First-principles data

Ba8ZnHg3As2P6 (P1)
functional: GGA-PBEsol
mixing energy relative to Ba4Hg2AsP3 and Ba4Zn2AsP3 in the P1 structure: 1.463 meV/atom

TaW2SnS8, sheet
functional: HSE
work function: 6.15 eV

Sc3ZrSb2 (P-4m2), neutral Zr-on-Sc antisite defect (ZrSc) (5-fold site), supercell size: 24 atoms, reference: pure elements
functional: GGA-PBEsol
E_f: 0.40 eV

(11-20) LaYCu2O4 surface (P-3m1), 9.2 Å thick layer
functional: r²SCAN
CBM depth below vacuum: 1.40 eV

BaTa4O6 (P4/mmm), Zr substituting for Ba, 1 in 4
functional: HSEsol
remark: doubtful: a missing or small moment may come from starting with too little spin, or none
density of states within about 0.4 eV of the Fermi energy: 0.202 states/eV per atom

NiAgS4 (P2/c)
functional: GGA-PBEsol
density of states within about 0.4 eV of the Fermi energy: 0.551 states/eV per atom

(10-10) YCu3Ga2 surface (P6_3/mmc), 10.6 Å thick layer
functional: HSE
calculated bandgap: 0.00 eV

NaLa2RuO6 (P2_1/c)
functional: r²SCAN
remark: not the ground state
maximum spin magnetic moment on a single atom: 1.773 μB
expt.: ordered moment = 1.87 μB (for Ru, at 4 K, by neutron diffraction, on a powder)

(110) La3AgO6 surface (P2/m), 9.5 Å thick layer
functional: HSEsol
CBM depth below vacuum: 3.89 eV

La2Ag3InAl4 (P-4m2), Cd substituting for Ag (5-fold site), 1 in 12
functional: HSE
energy of substitution: 0.16 eV

LiFePb2O6 (R3)
functional: r²SCAN
lattice parameter along the a axis: 5.358 angstrom
c-axis length: 13.83 angstrom

SrTaNO2 (I4cm)
functional: LDA
remark: doubtful: it includes the strain energy of another functional's geometry
formation energy from the elements: -2.74 eV per atom

(100) HfCo2Al5 surface (I4/mmm), 5.9 Å thick layer
functional: HSE
remark: doubtful: it includes the strain energy of another functional's geometry
surface energy: 2.31 J m⁻²

Pd2PtAgO6 (Cmmm)
functional: MACE-MPA-0 (machine-learned potential)
cell volume per atom: 12.0 A^3/atom

Ba5CaMg4 (P4/mmm), (101) surface, 4.2 Å film
functional: GGA-PBEsol
work function: 2.67 eV

Sr5Mg4Zn (P4/mmm)
functional: GGA-PBEsol
formation energy from the elements: -0.07 eV per atom